Simulation summary

* PbCO3 (space group Pmmn, no. 59): hybrid DFT (HSE06) atomic volume 13.0 Å3/atom; vs lab value: PbCO3 (Pnma): volume 13.50 Å³/atom (diffraction)
* MoWIr4Si2 (space group P4/mmm, no. 123): PET-OMat-S (machine-learned potential) elastic constant C44 158.3 GPa, polycrystalline Poisson's ratio ν (Hill average) 0.282, longitudinal sound velocity v_l (polycrystalline) 5.401 km s⁻¹, v_t (polycrystal) 2.978 km s⁻¹, elastic Debye temperature θ_D 408.9 K
* LaCoZn3 (space group Pm-3m, no. 221), 15 GPa: mBEEF (remark: doubtful) atomic volume 16.8 Å3/atom
* YSc3Sb3Te (space group Imma, no. 74): DFT (r2SCAN) ρ 5.561 g cm⁻³, mean NN distance 2.964 Å, cell parameter a 8.453 Å, cell length b 11.97 Å, cell parameter along the c axis 8.458 Å
* Li3TaSSe3 (space group R3m, no. 160): hybrid DFT (HSE06) ΔE_f -1.20 eV/atom
* Hf3ScGe4Sb4 (space group Amm2, no. 38): DFT (r2SCAN) DOS within ~0.4 eV of E_F 0.396 states/eV per atom, E − E(I4mm ordering) 1.686 meV/atom
* CaScSn6 (space group P4/mmm, no. 123): DFT (r2SCAN) DOS within ~0.2 eV of E_F 0.378 states/eV per atom
* CoNiAgCu (space group Pmm2): DFT (r2SCAN) ΔE_f 0.27 eV/atom
* Hg7Ag2 (space group P-31m, no. 162), at the lattice parameters of Au7Ag2: MACE-MPA-0 (machine-learned potential) Voigt–Reuss–Hill shear modulus 22.95 GPa, Young's modulus (Voigt–Reuss–Hill average) 65.83 GPa, elastic constant C11 207.8 GPa, elastic constant C12 154.0 GPa, elastic constant C13 142.6 GPa, elastic constant C33 210.4 GPa
* NiZrO3 (space group R-3): MACE-MPA-0 (machine-learned potential) elastic constant C44 71.88 GPa, polycrystalline Poisson's ratio ν (Hill average) 0.302, longitudinal sound velocity v_l (polycrystalline) 6.609 km s⁻¹, v_t (polycrystal) 3.520 km s⁻¹, elastic Debye temperature θ_D 514.0 K
* Mg2Cd2S3Te (space group R3m, no. 160): DFT (PBEsol) lowest q = 0 optical phonon frequency ν_opt (minus sign if imaginary) 31.67 cm⁻¹
* Rb3CrTe4 (space group I-43m, no. 217): SevenNet-l3i5 (machine-learned potential) ΔE_f -0.55 eV/atom
* SrGe2Te3 (space group P-3m1, no. 164): DFT (PBEsol) harmonic average of the effective mass of holes over crystal directions 0.238 m0, Voigt–Reuss–Hill shear modulus 32.29 GPa, Young's modulus (Voigt–Reuss–Hill average) 79.14 GPa, elastic constant C11 86.48 GPa, elastic constant C12 17.56 GPa
* Cd5Mg2Te7 (space group R3m, no. 160), uniaxial strain ∥ [0001]: -2.4%: M05-2X theoretical band-gap energy 4.04 eV
* Hf2MoCo6Al3 (space group P4/mmm, no. 123), at the lattice parameters of Ti2MoCo6Al3: DFT (PBEsol) (remark: doubtful) net magnetization 0.07 μB/atom
* MgIn3 (space group Pm-3m, no. 221): DFT-LDA DOS within ~0.2 eV of E_F 0.370 states/eV per atom
* Nb2RuCu3 (space group P63/mmc, no. 194): hybrid DFT (HSE06) atomic volume 14.1 Å3/atom
* Nb2Co3Zn2 (space group R-3m, no. 166), non-spin-polarized: HISS theoretical band-gap energy 0.00 eV
* Hf2SnSe6 (space group C2/m, no. 12): B3PW91 theoretical minimum direct band gap 1.802 eV
* C7H5Br2NO2 (space group P-1), -1.5% uniaxial strain along [001]: MN12-SX theoretical minimum direct band gap 3.809 eV
* 1T-NbSe2 (space group P-3m1, no. 164), +2.4% uniaxial deformation along [11-20], cell otherwise fixed: DFT-LDA DOS within ~0.2 eV of E_F 0.571 states/eV per atom, avg. Fermi velocity v_F 4.844 10⁵ m/s, strain-induced change in total energy 5.481 meV/atom, applied uniaxial stress (σ > 0 for tension) 3.463 GPa
* CdAlBr5 (space group Immm, no. 71): hybrid DFT (HSE06) ΔE_f -0.94 eV/atom
* MgAu2GeSe4 (space group I-42m): DFT (PBEsol) atomic volume 25.1 Å3/atom
* TaTi2Cr4Mo (space group Pmmm): MACE-MPA-0 (machine-learned potential) bulk modulus B_0 190 GPa
* InGaAl8As4P6 (space group Pm, no. 6): hybrid DFT (HSE06) theoretical minimum direct band gap 2.108 eV, median optical transition energy E_med 5.420 eV
* Nb3Co3Pt2 (space group Pmm2), on the lattice of Mo3Co3Pt2: hybrid DFT (HSE06) DOS within ~0.2 eV of E_F 0.387 states/eV per atom, spin polarisation near the Fermi level -1.07 %, largest local spin magnetic moment μ_spin 2.156 Bohr magnetons
* C10H6Cl2N2S2 (space group P-1, no. 2), 4 GPa: SCAN+rVV10 CBM effective mass 0.74 m0
* Fe2Pt5Ni2Si (space group P4/mmm, no. 123): hybrid DFT (HSE06) net magnetization 1.04 μB/atom
* Pd2NiSiGe2 (space group P-4m2, no. 115): DFT (r2SCAN) ΔE_f -0.23 eV/atom
* TiSe3 (space group Cmcm), -2.4% biaxial strain in the (010) plane: vdW-DF2 DOS within ~0.2 eV of E_F 0.184 states/eV per atom
* Pd5Ni4 (space group Immm, no. 71), ferromagnetic configuration: DFT (r2SCAN) cell parameter a 2.717 Å, cell length b 8.085 Å, cell parameter along the c axis 10.89 Å, ρ 10.64 g cm⁻³, mean NN distance 2.572 Å
* Zr2AuNiCu2In2 (space group P-4m2, no. 115): AM05 DOS within ~0.2 eV of E_F 0.238 states/eV per atom